Relaxed structures from a DFT study of B on O's site in BaTiO3 (R3m)

They can include metastable forms and reference structures, such as a clean host or a free molecule. Learned potentials proposed many of the starting structures, and made any amorphous part.

A periodic cell (BBa26O77Ti26, charge +5), relaxed in r2SCAN:
130
Lattice="-2.8399 11.4772 -4.6628 -8.5196 -1.6396 -9.3255 -5.6797 6.5584 9.3255" pbc="T T T"
Ba -11.355 9.802 -13.942
O -9.92 4.158 -11.629
O -9.945 9.084 -11.539
Ti -11.321 9.825 -10.542
Ba -8.503 8.23 -9.306
O -14.193 13.1 -9.302
O -8.631 3.226 -9.157
O -9.966 5.855 -9.229
O -11.349 8.24 -9.203
O -9.908 10.692 -9.224
O -7.087 10.683 -9.244
O -12.806 10.679 -9.133
Ti -8.368 1.654 -8.161
Ti -11.348 6.676 -8.209
Ti -8.577 11.511 -8.225
Ba -8.509 4.996 -6.971
Ba -5.691 9.818 -6.982
O -8.605 0.025 -6.882
O -7.257 2.452 -6.906
O -11.351 4.792 -6.923
O -5.714 4.884 -6.882
O -12.799 7.41 -6.879
O -9.947 7.411 -6.89
O -7.142 7.403 -6.894
O -8.518 9.828 -6.893
Ba -11.364 9.87 -6.946
O -12.764 12.343 -6.875
O -9.948 12.323 -6.897
Ti -8.524 8.242 -5.908
Ti -11.386 13.136 -5.902
Ti -5.601 3.367 -5.815
Ti -11.427 3.423 -5.642
O -9.956 4.01 -4.699
Ba -5.672 6.591 -4.658
Ba -8.507 1.631 -4.572
O -7.139 4.106 -4.552
O -4.287 4.104 -4.583
O -8.542 6.515 -4.557
Ba -11.359 6.617 -4.646
O -7.088 9.044 -4.576
O -4.294 9.036 -4.569
O -9.97 9.055 -4.552
Ba -14.192 11.51 -4.634
Ba -8.534 11.48 -4.619
O -15.595 13.982 -4.551
O -12.79 13.98 -4.561
O -9.905 13.968 -4.56
O -5.693 1.613 -4.55
O -12.775 9.052 -4.538
O -11.362 11.475 -4.549
O -5.661 11.474 -4.534
Ti -2.783 4.994 -3.569
Ti -5.701 9.824 -3.595
Ti -11.366 9.863 -3.574
Ti -14.187 14.78 -3.59
Ti -8.412 4.989 -3.502
Ba -11.365 3.29 -2.288
Ba -5.674 3.327 -2.291
O -12.759 5.732 -2.255
O -9.986 5.734 -2.267
O -7.133 5.748 -2.255
O -4.337 5.802 -2.258
Ba -8.549 8.228 -2.321
Ba -14.189 8.265 -2.324
Ba -2.832 8.259 -2.345
Ba -11.375 13.136 -2.306
O -4.234 0.849 -2.214
O -2.826 3.24 -2.171
O -8.532 3.26 -2.227
O -11.375 8.171 -2.22
O -5.719 8.188 -2.244
O -7.174 10.63 -2.206
O -4.185 10.62 -2.189
O -12.82 10.693 -2.199
O -9.949 10.693 -2.22
O -14.186 13.128 -2.228
O -8.5 13.11 -2.21
O -12.71 15.618 -2.227
Ba -5.668 12.74 -1.973
Ti -2.88 1.6 -1.293
Ti -11.345 6.545 -1.285
Ti -5.683 6.649 -1.228
Ti -8.589 11.473 -1.224
Ti -14.151 11.562 -1.235
Ba -2.819 5.321 -0.176
Ba -8.553 4.966 0.015
Ba -11.371 9.861 0.022
O -11.367 4.916 0.105
O -5.65 4.881 0.149
O -12.915 7.369 0.062
O -9.949 7.399 0.104
O -7.151 7.399 0.083
O -4.285 7.483 0.076
O -8.559 9.821 0.116
Ba -5.711 9.83 0.056
O -12.783 12.316 0.09
O -9.988 12.307 0.102
O -11.357 14.728 0.102
Ba -8.551 14.73 0.057
O -4.167 2.492 0.184
O -7.092 12.315 0.189
O -1.878 2.796 0.597
B -3.186 3.061 0.959
Ti -8.554 8.216 1.074
Ti -11.365 13.142 1.091
Ti -5.881 3.337 1.172
Ti -5.698 13.122 1.171
O -3.588 3.819 2.042
Ba -11.359 6.58 2.35
Ba -5.709 6.635 2.335
Ba -8.528 11.495 2.344
O -6.999 4.128 2.447
O -8.514 6.54 2.443
O -10.024 9.027 2.437
O -7.076 9.053 2.443
O -9.916 13.96 2.417
O -7.106 13.986 2.442
O -8.518 16.383 2.434
O -5.685 11.483 2.47
Ti -5.688 9.874 3.431
Ti -8.526 14.785 3.409
Ti -8.602 5.002 3.494
O -4.298 5.697 4.663
Ba -8.535 8.241 4.65
O -8.531 13.095 4.749
O -7.073 5.785 4.803
O -5.682 8.174 4.791
O -7.15 10.676 4.772
Ti -5.765 6.639 5.827
O -7.068 7.421 7.145

A periodic cell (BBa26O77Ti26, charge +4, atomic moments summing to 0.9 μB), relaxed in r2SCAN with forces of up to 0.10 eV/Å left:
130
Lattice="-2.8399 11.4772 -4.6628 -8.5196 -1.6396 -9.3255 -5.6797 6.5584 9.3255" pbc="T T T"
O -9.944 9.08 -11.558
Ti -11.344 9.819 -10.521
O -9.956 5.848 -9.254
Ba -8.518 8.229 -9.318
O -7.09 10.677 -9.257
O -8.634 3.226 -9.182
O -11.345 8.226 -9.229
O -12.78 10.668 -9.174
O -9.912 10.69 -9.238
Ti -8.38 1.648 -8.166
Ti -11.352 6.665 -8.17
Ti -8.597 11.52 -8.216
O -11.346 4.804 -6.967
Ba -8.511 4.995 -6.982
Ba -5.688 9.822 -6.983
Ba -11.382 9.859 -6.959
O -8.61 0.03 -6.912
O -7.278 2.456 -6.924
O -5.716 4.887 -6.897
O -12.776 7.392 -6.926
O -9.948 7.408 -6.908
O -7.145 7.407 -6.904
O -8.524 9.829 -6.903
O -12.761 12.345 -6.894
O -9.943 12.318 -6.91
Ti -8.521 8.241 -5.908
Ti -11.397 13.144 -5.898
Ti -5.599 3.368 -5.812
Ti -11.43 3.406 -5.635
O -11.347 1.666 -4.72
O -9.962 4.039 -4.713
Ba -11.366 6.605 -4.657
Ba -5.667 6.591 -4.661
Ba -8.532 1.63 -4.582
O -5.702 1.613 -4.563
O -7.147 4.106 -4.565
O -4.293 4.101 -4.604
O -8.544 6.528 -4.576
O -4.295 9.043 -4.59
O -12.77 9.056 -4.557
O -9.97 9.055 -4.565
O -7.093 9.051 -4.593
Ba -2.846 11.44 -4.622
Ba -14.199 11.504 -4.645
O -11.361 11.477 -4.557
Ba -8.533 11.485 -4.622
O -5.666 11.491 -4.559
O -15.598 13.984 -4.569
O -12.789 13.977 -4.577
O -9.909 13.966 -4.57
Ti -2.771 4.98 -3.555
Ti -5.707 9.827 -3.592
Ti -11.365 9.863 -3.578
Ti -14.196 14.79 -3.586
Ti -8.414 4.997 -3.506
Ba -11.37 3.278 -2.303
Ba -5.675 3.334 -2.301
O -12.768 5.743 -2.27
O -9.992 5.736 -2.277
O -7.143 5.747 -2.277
O -4.338 5.805 -2.28
Ba -8.542 8.226 -2.33
O -5.723 8.193 -2.266
Ba -14.194 8.255 -2.337
Ba -2.832 8.262 -2.348
O -15.61 10.712 -2.333
Ba -11.377 13.142 -2.312
O -4.238 0.844 -2.242
O -8.534 3.256 -2.237
O -2.827 3.263 -2.212
O -11.379 8.174 -2.232
O -7.168 10.634 -2.218
O -4.199 10.623 -2.206
O -12.823 10.692 -2.212
O -9.952 10.69 -2.228
O -14.186 13.125 -2.247
O -8.51 13.103 -2.218
O -12.715 15.614 -2.24
Ba -5.665 12.764 -1.973
Ti -2.887 1.587 -1.306
Ti -11.35 6.548 -1.29
Ti -5.653 6.656 -1.222
Ti -8.579 11.473 -1.231
Ti -14.146 11.573 -1.224
Ba -2.809 5.322 -0.187
Ba -8.555 4.967 0.004
O -12.921 7.371 0.048
O -4.308 7.464 0.041
Ba -11.373 9.859 0.017
O -4.192 2.49 0.135
O -11.369 4.916 0.089
O -5.672 4.893 0.119
O -9.961 7.397 0.094
O -7.164 7.402 0.076
O -8.563 9.819 0.105
Ba -5.702 9.821 0.063
O -12.786 12.313 0.074
O -9.989 12.311 0.096
O -11.356 14.73 0.093
Ba -8.532 14.73 0.054
O -7.101 12.308 0.168
O -1.916 2.832 0.618
B -3.241 3.066 0.936
Ti -8.552 8.209 1.066
Ti -11.352 13.145 1.094
Ti -5.879 3.352 1.161
Ti -5.715 13.042 1.234
O -3.698 3.823 1.999
Ba -11.373 6.58 2.349
Ba -5.703 6.623 2.333
Ba -8.522 11.482 2.348
O -6.992 4.127 2.433
O -8.52 6.54 2.432
O -10.034 9.03 2.431
O -7.08 9.047 2.422
O -5.676 11.511 2.421
O -9.923 13.958 2.397
O -7.096 13.988 2.404
O -8.521 16.396 2.404
Ti -8.534 14.765 3.432
Ti -8.614 5.009 3.503
Ti -5.71 9.791 3.495
O -4.302 5.714 4.646
Ba -8.533 8.232 4.652
O -5.681 8.224 4.729
O -7.142 10.682 4.733
O -8.528 13.108 4.715
O -7.084 5.787 4.781
Ti -5.76 6.584 5.85
O -7.079 7.443 7.13

A periodic cell (BBa12O35Ti12, charge +5), relaxed in HSE06 with forces of up to 0.18 eV/Å left:
60
Lattice="-5.6797 6.5584 -4.6628 2.8399 8.198 4.6628 5.6797 6.5584 -4.6628" pbc="T T T"
Ba 0.026 9.882 -6.95
O 1.445 12.325 -6.993
O -2.844 9.78 -6.91
O 2.886 9.804 -6.867
O -1.375 12.217 -6.896
O -0.066 14.7 -6.871
Ti -0.027 13.212 -5.831
Ba 2.872 11.856 -4.837
O -2.827 6.516 -4.57
Ba 0.04 6.603 -4.641
Ba 5.679 6.592 -4.623
O -1.373 9.046 -4.566
O -1.38 13.886 -4.556
O 1.44 14.005 -4.61
O 4.236 14.037 -4.573
Ba 0.04 16.394 -4.616
O 2.852 16.389 -4.562
O 1.435 18.843 -4.577
O 2.862 6.456 -4.499
O 0.071 11.409 -4.512
O 1.575 9.084 -4.426
O 3.871 9.324 -4.094
B 2.589 9.63 -3.683
Ti 5.861 9.901 -3.551
Ti 2.85 14.854 -3.613
Ti -2.925 5.076 -3.521
Ti -0.207 9.895 -3.535
O 2.27 10.393 -2.584
Ba 0.022 3.336 -2.329
O -1.386 5.799 -2.318
Ba -2.853 8.273 -2.325
O 6.958 10.632 -2.273
Ba 0.017 13.174 -2.34
Ba 5.719 13.185 -2.332
O 1.343 5.707 -2.189
O 0.054 8.18 -2.211
O -1.352 10.654 -2.241
O -2.82 13.037 -2.178
O 2.889 13.019 -2.238
O -1.37 15.566 -2.237
O 1.419 15.601 -2.243
O 4.308 15.636 -2.217
Ba 2.846 7.82 -1.997
Ti -0.021 6.589 -1.292
Ti 0.018 16.393 -1.34
Ti 5.673 16.423 -1.338
Ti -2.759 11.621 -1.104
Ti 2.812 11.684 -1.019
Ba 2.829 4.943 0.042
Ba 0.011 9.83 0.017
O 1.427 12.244 -0.032
O 4.277 12.203 -0.026
O 1.311 2.473 0.058
O 2.885 9.762 0.091
O -1.418 12.305 0.064
O -0.093 4.874 0.155
O 1.487 7.404 0.205
Ti 2.844 8.275 1.137
Ti 5.81 13.126 1.114
O 1.458 9.079 2.502

A periodic cell (BBa12O35Ti12, charge +4, net moment 1 μB), relaxed in HSE06:
60
Lattice="-5.6797 6.5584 -4.6628 2.8399 8.198 4.6628 5.6797 6.5584 -4.6628" pbc="T T T"
Ba 0.025 9.876 -6.957
O -1.447 12.163 -6.967
O 1.484 12.3 -7.04
O -2.856 9.77 -6.911
O 2.887 9.812 -6.878
Ti 0.019 13.18 -5.803
Ba 2.889 11.863 -4.84
O -2.807 6.523 -4.583
Ba 0.046 6.593 -4.64
Ba 5.681 6.594 -4.616
O -1.38 9.058 -4.56
O 1.484 14.049 -4.553
O 4.263 14.036 -4.58
Ba 0.045 16.391 -4.614
O 2.874 16.401 -4.562
O 1.442 18.82 -4.602
O 2.848 6.464 -4.515
O 1.54 9.081 -4.457
O 0.053 11.441 -4.54
O -1.452 13.934 -4.472
O 3.833 9.317 -4.114
B 2.551 9.619 -3.705
Ti 2.857 14.854 -3.599
Ti 2.98 4.952 -3.51
Ti -2.926 5.067 -3.519
Ti -0.206 9.901 -3.538
Ti 5.871 9.856 -3.514
O 2.22 10.379 -2.609
Ba 0.022 3.334 -2.324
O -1.362 5.809 -2.307
Ba -2.84 8.262 -2.313
O 7 10.63 -2.275
O -1.328 10.655 -2.262
O 2.892 13.009 -2.252
Ba 0.015 13.178 -2.328
Ba 5.714 13.183 -2.324
O 1.357 5.711 -2.189
O 0.067 8.192 -2.227
O 5.619 8.207 -2.24
O -2.833 13.043 -2.177
O -1.378 15.576 -2.215
O 1.427 15.617 -2.229
O 4.314 15.64 -2.213
Ba 2.898 7.819 -1.989
Ti -0.006 6.613 -1.279
Ti 0.013 16.39 -1.322
Ti 5.68 16.421 -1.331
Ti -2.795 11.627 -1.083
Ti 2.806 11.659 -1.019
Ba 2.8 4.944 0.048
Ba 0.018 9.827 0.019
O 1.427 12.24 -0.038
O 4.262 12.178 -0.048
O -1.41 12.304 0.047
O 1.325 2.469 0.067
O 2.871 9.773 0.073
O -0.105 4.847 0.182
O 1.455 7.401 0.188
Ti 2.87 8.251 1.123
O 1.449 9.092 2.531

A periodic cell (BBa12O35Ti12, charge +3), relaxed in HSE06 with forces of up to 0.12 eV/Å left:
60
Lattice="-5.6797 6.5584 -4.6628 2.8399 8.198 4.6628 5.6797 6.5584 -4.6628" pbc="T T T"
O -2.855 9.785 -6.894
O 2.843 9.797 -6.898
Ba 0.082 9.851 -6.938
O -1.415 12.272 -6.912
O 1.424 12.282 -6.917
O -0.003 14.657 -6.914
Ti 0.147 13.22 -5.858
Ti -2.705 8.268 -5.812
Ba -5.613 6.601 -4.662
Ba 2.853 11.516 -4.67
Ba 0.075 6.598 -4.649
O -1.433 9.005 -4.581
O 1.371 9.03 -4.57
O 4.221 9.001 -4.592
O -0.021 11.398 -4.555
Ba -2.769 11.521 -4.613
O -1.432 13.94 -4.565
O 1.422 13.897 -4.624
O 2.82 16.34 -4.554
O 2.841 6.42 -4.548
O -2.842 6.532 -4.54
O -4.258 9.063 -4.511
O 4.228 13.96 -4.547
O 1.486 18.837 -4.494
Ba 0.169 16.243 -4.354
Ti 5.657 9.818 -3.754
Ti 0.05 9.855 -3.6
Ti 2.992 14.78 -3.535
Ti 3.119 5.002 -3.427
Ti -2.729 5.086 -3.443
Ba 5.835 13.382 -2.377
O -1.449 5.728 -2.295
O 1.389 5.684 -2.317
Ba -2.761 8.225 -2.274
Ba 2.873 8.225 -2.309
O 1.338 10.638 -2.28
O 2.741 13.093 -2.293
Ba -0.044 13.167 -2.335
O -1.455 15.559 -2.265
O 4.26 15.577 -2.267
O 0.004 8.11 -2.246
O -1.611 10.642 -2.207
O -2.897 13.02 -2.195
O 5.941 10.755 -2.072
O 1.38 15.588 -2.147
B 4.651 11.035 -1.699
Ti 2.552 11.602 -1.275
Ti 5.741 16.482 -1.268
Ti 0.182 6.58 -1.236
Ti -2.635 11.625 -1.004
O 4.418 11.812 -0.578
O -0.025 4.844 0.012
O 1.426 7.315 -0.006
Ba 0.023 9.827 -0.006
O -1.367 12.289 0.05
O 2.784 9.737 0.075
O 1.462 12.315 0.111
Ti 2.975 8.282 1.102
Ba 2.903 11.472 2.264
O 1.386 9.091 2.429

A periodic cell (BBa12O35Ti12, charge +2, net moment 1 μB), relaxed in HSE06:
60
Lattice="-5.6797 6.5584 -4.6628 2.8399 8.198 4.6628 5.6797 6.5584 -4.6628" pbc="T T T"
O -2.815 9.803 -6.85
O 2.818 9.802 -6.881
O -1.325 12.415 -6.866
O 1.39 12.404 -6.886
Ti -0.014 12.89 -5.662
O 4.351 9.058 -4.668
Ba -2.813 11.472 -4.68
Ba 2.828 11.464 -4.66
Ba 2.819 21.259 -4.682
O 2.856 6.499 -4.57
O 0.016 11.465 -4.591
O -1.387 13.932 -4.566
O 4.223 13.94 -4.57
O 1.421 13.974 -4.605
O -2.82 6.508 -4.536
O -4.181 8.951 -4.546
O -1.36 9.033 -4.532
O 1.38 9.031 -4.536
O 2.854 16.33 -4.548
O 1.407 18.86 -4.548
Ba 0.113 16.398 -4.388
Ti 5.76 9.881 -3.865
Ti 2.87 14.743 -3.607
Ti -0.013 9.678 -3.512
Ba 5.702 13.139 -2.362
O 1.364 5.75 -2.278
Ba 2.683 8.032 -2.347
Ba -2.825 8.199 -2.301
O -0.027 8.2 -2.259
O -4.178 10.717 -2.295
Ba -0.032 13.129 -2.282
Ba 2.849 17.995 -2.333
O -1.394 5.761 -2.233
O -1.414 10.695 -2.225
O 1.505 10.657 -2.227
O 2.857 13.035 -2.244
O -2.818 13.095 -2.215
O -1.355 15.594 -2.198
O 1.414 15.57 -2.192
O 4.296 15.571 -2.243
O 5.042 9.179 -2.125
B 4.402 10.31 -2.124
Ti -0.03 6.477 -1.287
Ti -2.855 11.476 -1.316
Ti 5.689 16.387 -1.31
Ti 2.669 11.559 -1.16
Ti 0.001 16.376 -1.226
O 0.042 4.964 -0.028
Ba -0.022 9.83 0.003
Ba 2.841 14.736 -0.04
O 1.487 7.391 0.082
O 2.85 9.779 0.128
O -1.372 12.335 0.14
O 1.406 12.29 0.112
O 4.322 12.285 0.077
Ti 2.839 8.193 1.031
Ti 5.674 13.091 1.019
Ti -0.078 13.156 1.108
Ba 2.841 11.446 2.239
O 1.381 9.024 2.412

A periodic cell (BBa12O35Ti12, charge +1), relaxed in HSE06 with forces of up to 0.12 eV/Å left:
60
Lattice="-5.6797 6.5584 -4.6628 2.8399 8.198 4.6628 5.6797 6.5584 -4.6628" pbc="T T T"
O -2.818 9.809 -6.851
O 2.808 9.802 -6.883
O -1.346 12.41 -6.862
O 1.362 12.434 -6.879
Ti -0.023 12.896 -5.66
O 4.318 9.037 -4.707
Ba -2.822 11.461 -4.667
Ba 2.829 11.476 -4.663
Ba 2.827 21.257 -4.666
O 2.855 6.505 -4.571
O 0.02 11.468 -4.591
O 1.409 13.982 -4.596
O 4.211 13.954 -4.571
O -2.814 6.5 -4.547
O -4.138 8.94 -4.546
O -1.346 9.032 -4.537
O 1.388 9.025 -4.542
O -1.4 13.923 -4.55
O 2.848 16.343 -4.55
O 1.411 18.868 -4.543
Ba 0.067 16.398 -4.411
Ti 5.692 9.873 -3.863
Ti 2.853 14.755 -3.595
Ti -0.01 9.673 -3.5
Ba 5.689 13.108 -2.376
O 1.375 5.764 -2.294
Ba 2.705 8.063 -2.322
Ba -2.839 8.205 -2.304
O -0.023 8.214 -2.262
O -4.147 10.739 -2.283
Ba -0.012 13.126 -2.282
Ba 2.841 17.997 -2.327
O -1.402 5.77 -2.242
B 4.455 10.341 -2.196
O 1.527 10.642 -2.234
O -1.394 10.699 -2.224
O 2.867 13.035 -2.247
O -2.811 13.109 -2.201
O -1.365 15.593 -2.195
O 1.418 15.571 -2.202
O 4.286 15.571 -2.245
O 5.085 9.142 -2.148
Ti -0.024 6.464 -1.277
Ti -2.85 11.481 -1.296
Ti 5.681 16.385 -1.301
Ti 2.737 11.51 -1.185
Ti -0.025 16.388 -1.208
O 0.046 4.981 -0.076
Ba -0.021 9.824 0.004
Ba 2.839 14.732 -0.044
O 1.476 7.383 0.085
O -1.371 12.331 0.146
O 1.397 12.285 0.139
O 4.322 12.292 0.09
O 2.821 9.767 0.167
Ti 5.672 13.107 1.032
Ti 2.822 8.184 1.06
Ti -0.035 13.132 1.089
Ba 2.841 11.447 2.242
O 1.37 9.008 2.415

A periodic cell (BBa12O35Ti12, charge -1, net moment 2 μB), relaxed in HSE06 with forces of up to 0.13 eV/Å left:
60
Lattice="-5.6797 6.5584 -4.6628 2.8399 8.198 4.6628 5.6797 6.5584 -4.6628" pbc="T T T"
O -2.823 9.805 -6.913
O 2.831 9.794 -6.863
O -1.376 12.31 -6.883
O 1.406 12.291 -6.89
O 0.057 14.667 -6.93
Ti -0.016 13.132 -5.952
Ba -0.018 6.589 -4.665
Ba -2.827 11.477 -4.677
Ba 2.814 11.495 -4.678
O -2.831 6.495 -4.563
O -4.114 8.948 -4.634
O -1.337 9.032 -4.558
O 4.335 8.994 -4.626
O 1.449 13.959 -4.561
Ba 0.016 16.386 -4.631
O 2.841 16.361 -4.558
O 2.848 6.521 -4.545
O 1.426 9.043 -4.534
O 0.008 11.442 -4.548
O 4.223 13.946 -4.529
Ti 5.671 9.843 -3.645
Ti 0.005 9.86 -3.588
Ti 2.784 14.75 -3.562
Ba -2.821 8.195 -2.34
Ba 2.807 8.175 -2.339
O -4.16 10.649 -2.263
Ba -0.046 13.138 -2.344
Ba 5.674 13.147 -2.345
O 1.427 15.582 -2.25
Ba 2.82 18.021 -2.335
O -1.39 5.773 -2.2
O 1.396 5.764 -2.226
O 0.004 8.159 -2.202
B 4.287 10.635 -2.244
O -1.435 10.67 -2.229
O 1.378 10.69 -2.214
O -2.833 13.07 -2.219
O 2.782 13.133 -2.224
O -1.376 15.587 -2.246
O 4.306 15.601 -2.199
Ti -0.014 6.543 -1.258
Ti -2.858 11.456 -1.282
Ti 5.681 16.406 -1.261
Ti 2.691 11.551 -1.202
Ti -0.063 16.429 -1.241
O 0.054 4.881 0.037
Ba -0.047 9.821 0.007
O 1.461 7.391 0.118
O 4.241 7.405 0.077
O 2.797 9.797 0.142
O -1.395 12.312 0.124
O 7.056 12.303 0.082
O 4.267 12.353 0.145
O 1.365 12.315 0.2
Ti 2.817 8.214 1.056
Ti -0.055 13.132 1.083
Ti 5.653 13.11 1.054
Ba 2.823 11.484 2.325
O 1.398 9.019 2.429
Ba 2.825 8.181 4.643

A periodic cell (BBa12O35Ti12, charge -2, net moment 1 μB), relaxed in HSE06 with forces of up to 0.14 eV/Å left:
60
Lattice="-5.6797 6.5584 -4.6628 2.8399 8.198 4.6628 5.6797 6.5584 -4.6628" pbc="T T T"
Ba -0.035 9.829 -6.981
O -2.817 9.831 -6.949
O 2.847 9.804 -6.885
O -1.369 12.304 -6.895
O 1.412 12.286 -6.898
O 0.076 14.65 -6.945
Ti 2.773 8.236 -5.855
Ti -0.046 13.13 -5.919
O -4.099 8.982 -4.672
Ba 2.793 11.483 -4.656
O -2.837 6.538 -4.587
O 2.86 6.512 -4.573
Ba -0.034 6.588 -4.635
O -1.333 9.025 -4.578
O 1.475 9.001 -4.598
O 4.324 9.002 -4.621
O 0.017 11.43 -4.553
O -1.417 13.948 -4.6
O 4.264 13.942 -4.586
O 1.457 13.963 -4.568
Ba -0.01 16.367 -4.611
O 2.849 16.406 -4.608
O 1.406 18.84 -4.626
Ti 5.629 9.827 -3.546
Ti -0.063 9.86 -3.496
Ti 2.743 14.705 -3.477
Ba -0.041 3.279 -2.305
O 1.437 5.749 -2.291
Ba -2.829 8.186 -2.3
Ba 2.781 8.166 -2.319
O -1.412 10.641 -2.282
O -4.188 10.651 -2.275
B 4.276 10.665 -2.261
Ba -0.062 13.115 -2.327
O 2.779 13.214 -2.265
Ba 5.655 13.158 -2.333
O 1.459 15.595 -2.288
O -1.391 5.783 -2.222
O 0.022 8.189 -2.248
O 1.389 10.678 -2.236
O -2.825 13.06 -2.231
O -1.363 15.585 -2.249
O 4.32 15.607 -2.226
Ti -0.067 6.5 -1.18
Ti -2.941 11.449 -1.203
Ti 2.744 11.475 -1.182
Ti -0.085 16.416 -1.191
Ba 2.839 4.931 0.003
O 0.079 4.955 -0.046
Ba -0.073 9.818 0.02
Ba 8.477 14.731 -0.009
O 1.473 7.403 0.104
O -1.393 12.321 0.108
O 4.259 12.341 0.124
O 2.789 9.813 0.154
O 1.344 12.36 0.187
Ti 2.762 8.231 1.114
Ti -0.067 13.126 1.096
Ti 5.583 13.109 1.112
O 1.441 8.999 2.409

A periodic cell (BBa12O35Ti12, net moment 3 μB), relaxed in HSE06 with forces of up to 0.20 eV/Å left:
60
Lattice="-5.6797 6.5584 -4.6628 2.8399 8.198 4.6628 5.6797 6.5584 -4.6628" pbc="T T T"
O -2.834 9.801 -6.894
O 2.838 9.789 -6.875
O -1.369 12.318 -6.888
O 1.419 12.286 -6.911
O 0.046 14.685 -6.921
O 1.484 17.203 -6.914
Ti -0.047 13.15 -5.932
Ba -0.019 6.595 -4.66
Ba -2.826 11.488 -4.677
Ba 2.805 11.485 -4.679
O -2.842 6.508 -4.553
O 2.843 6.514 -4.552
O -4.196 8.986 -4.602
O 4.345 9.001 -4.602
O 0.004 11.439 -4.555
O -1.429 13.958 -4.6
O 1.455 13.954 -4.555
Ba 0.026 16.378 -4.616
O -1.358 9.04 -4.546
O 1.416 9.041 -4.543
O 4.225 13.933 -4.531
O 2.836 16.347 -4.544
Ti 5.748 9.798 -3.684
Ti -0.007 9.865 -3.59
Ti 2.808 14.737 -3.582
Ba -2.824 8.195 -2.329
Ba 2.787 8.165 -2.345
Ba -0.057 13.133 -2.348
Ba 5.682 13.161 -2.345
Ba 2.819 18.031 -2.335
O -1.384 5.758 -2.21
O 1.396 5.757 -2.23
O -0.001 8.15 -2.206
O -1.453 10.669 -2.228
O 1.379 10.7 -2.194
B 4.259 10.652 -2.241
O -2.843 13.064 -2.224
O 2.777 13.128 -2.198
O -1.375 15.592 -2.236
O 1.398 15.598 -2.226
O 4.305 15.6 -2.203
Ti -0.013 6.539 -1.272
Ti -2.869 11.46 -1.288
Ti -0.02 16.407 -1.276
Ti 5.668 16.413 -1.264
Ti 2.627 11.589 -1.149
Ba -0.057 9.827 0.001
Ba 8.49 14.737 -0.024
O 0.053 4.862 0.063
O 1.464 7.396 0.113
O 2.803 9.803 0.132
O -1.395 12.318 0.12
O 1.38 12.307 0.14
O 4.262 12.339 0.135
O 7.05 12.3 0.086
Ti 5.645 13.109 1.046
Ti 2.793 8.228 1.06
Ti -0.102 13.164 1.102
Ba 2.818 11.481 2.319
O 1.402 9.018 2.418

A periodic cell (BBa12O35Ti12, net moment 1 μB), relaxed in HSE06 with forces of up to 0.13 eV/Å left:
60
Lattice="-5.6797 6.5584 -4.6628 2.8399 8.198 4.6628 5.6797 6.5584 -4.6628" pbc="T T T"
O -2.848 9.803 -6.919
O 2.831 9.79 -6.855
O -1.38 12.3 -6.888
O 1.424 12.27 -6.892
O 0.067 14.639 -6.918
O 1.453 17.227 -6.911
Ti -0.035 13.132 -5.934
Ba -0.026 6.599 -4.659
Ba -2.814 11.487 -4.692
Ba 2.809 11.509 -4.694
O -2.84 6.496 -4.555
O -4.146 8.968 -4.608
O -1.35 9.037 -4.558
O 1.445 13.949 -4.556
Ba 0.018 16.354 -4.624
O 2.825 16.355 -4.558
O 2.84 6.51 -4.548
O 1.413 9.03 -4.537
O 4.305 9.066 -4.538
O 0.012 11.427 -4.54
O 4.21 13.943 -4.526
Ti 5.733 9.848 -3.681
Ti -0.001 9.837 -3.605
Ti 2.799 14.75 -3.587
Ba -0.065 13.146 -2.351
Ba 5.681 13.169 -2.364
O 1.393 5.765 -2.256
Ba 2.807 8.145 -2.323
Ba -2.83 8.194 -2.336
Ba 2.813 18.028 -2.347
O -1.386 5.777 -2.205
O 0.007 8.17 -2.203
B 4.279 10.617 -2.221
O -1.45 10.677 -2.22
O 1.477 10.69 -2.228
O -2.847 13.062 -2.217
O 2.763 13.152 -2.202
O -1.389 15.583 -2.24
O 1.388 15.6 -2.238
O 4.295 15.601 -2.207
Ti -0.003 6.543 -1.278
Ti -2.872 11.465 -1.281
Ti -0.048 16.417 -1.267
Ti 5.648 16.407 -1.26
Ti 2.637 11.622 -1.16
O 0.068 4.883 0.024
Ba -0.048 9.824 0.006
Ba 8.495 14.748 -0.01
O 1.454 7.39 0.114
O 4.24 7.396 0.069
O -1.398 12.312 0.117
O 4.286 12.304 0.07
O 7.053 12.302 0.082
O 2.785 9.789 0.168
O 1.367 12.312 0.195
Ti 5.657 13.095 1.033
Ti 2.806 8.22 1.064
Ti -0.097 13.156 1.104
Ba 2.817 11.481 2.315
O 1.388 9.021 2.461

A periodic cell (BBa12O35Ti12, charge +5), relaxed in DD-RSH-CAM with forces of up to 0.17 eV/Å left:
60
Lattice="-5.6797 6.5584 -4.6628 2.8399 8.198 4.6628 5.6797 6.5584 -4.6628" pbc="T T T"
O 1.444 12.317 -6.995
O -2.844 9.778 -6.919
O 2.878 9.798 -6.862
Ba 0.022 9.884 -6.949
O -1.378 12.219 -6.894
O -0.06 14.683 -6.872
Ti -0.03 13.213 -5.84
Ba 2.863 11.857 -4.834
O -2.834 6.506 -4.573
Ba 0.039 6.601 -4.643
Ba 5.676 6.596 -4.629
O -1.374 9.04 -4.573
O -1.382 13.889 -4.568
O 1.444 14.007 -4.608
O 4.225 14.038 -4.566
Ba 0.04 16.388 -4.626
O 2.85 16.387 -4.564
O 1.44 18.839 -4.578
O 2.861 6.442 -4.491
O 0.063 11.392 -4.5
O 1.609 9.104 -4.396
O 3.893 9.337 -4.076
B 2.625 9.644 -3.662
Ti 5.862 9.91 -3.572
Ti 2.844 14.858 -3.613
Ti -2.929 5.077 -3.522
Ti -0.215 9.88 -3.54
O 2.325 10.402 -2.565
Ba 0.02 3.337 -2.338
O -1.401 5.799 -2.316
Ba -2.859 8.265 -2.327
O -1.357 10.645 -2.252
O 6.943 10.625 -2.289
Ba 0.016 13.176 -2.348
Ba 5.723 13.194 -2.337
O 1.324 5.718 -2.18
O 0.043 8.177 -2.213
O -2.815 13.023 -2.171
O 2.884 13.028 -2.224
O -1.366 15.568 -2.239
O 1.409 15.607 -2.249
O 4.306 15.648 -2.211
Ba 2.832 7.806 -1.999
Ti -0.041 6.582 -1.302
Ti 0.014 16.399 -1.345
Ti 5.67 16.424 -1.341
Ti -2.747 11.619 -1.095
Ti 2.809 11.695 -1.013
Ba 2.823 4.951 0.035
Ba 0.016 9.821 0.017
O 1.424 12.245 -0.03
O 4.28 12.203 -0.026
O 1.311 2.478 0.05
O -0.089 4.88 0.144
O 2.887 9.761 0.104
O -1.416 12.3 0.062
O 1.499 7.416 0.212
Ti 2.853 8.279 1.134
Ti 5.818 13.114 1.103
O 1.45 9.085 2.509
